DFT results

With DFT (PBEsol), we obtain for α-Ge3N4 (external pressure of 16 GPa) (remark: without LO-TO splitting) a highest phonon wavenumber at q = 0 (without LO–TO splitting) of 955 1/cm. As measured, Ge3N4 (Fd-3m) at ambient pressure has a highest zone-centre phonon of 856 cm⁻¹ (powder, Raman spectroscopy).

Calculations on 2H-SiC in P63mc with DFT (PBEsol) (remark: without LO-TO splitting) yield a highest phonon wavenumber at q = 0 (without LO–TO splitting) of 826 1/cm. In the lab, SiC (3C (zinc blende), F-43m) shows a highest zone-centre phonon of 797.5 cm⁻¹ (292 K, FTIR reflectance).